First-principles data

Mg2GaSbN4 (Pmn21, no. 31) | r²SCAN | energy of formation: -0.56 eV/atom
Pt2Sc2O7 (Fd-3m, no. 227) | r²SCAN | volume: 10.9 Å³/atom
Ba6CuAg (P-31c, no. 163), neutral missing copper atom | r²SCAN | change of the net moment by a vacancy: 1.38 μB
La2Rh3Si5 (Ibam) | r²SCAN | volume: 17.5 Å³/atom
Bi3AuO6 (P2/m) | r²SCAN | bulk modulus: 89 GPa
Ho2TeS2 (Immm, no. 71), neutral missing sulfur atom | r²SCAN (remark: 4f moments left out) | change of the net moment by a vacancy: 0.00 μB
2H-TaSe2 (P63/mmc) | r2SCAN+rVV10 | volume: 22.5 Å³/atom; vs experiment: volume 21.58 Å³/atom (diffraction)
FeCo5Ga6(001) (Immm, no. 71) | r²SCAN (remark: on the CoGa side of (001), with the saddle 0.42 eV below the gas) | barrier to splitting gaseous H2 in r2SCAN: 0 eV